First-principles data

PET-OMat-S+D3(BJ) (machine-learned potential) predicts that AgAuS in Cmcm (+0.75% biaxial strain in the (001) plane) has a volume of 19.8 A^3/atom.
GFN1-xTB (tight binding) predicts that bismuth(III) selenide in Pnma (biaxial ε∥ = -2%, (100) plane) has a volume of 24.6 A^3/atom. When unstrained Bi2Se3 (Pnma) is measured, the volume is 28.11 Å³/atom (diffraction).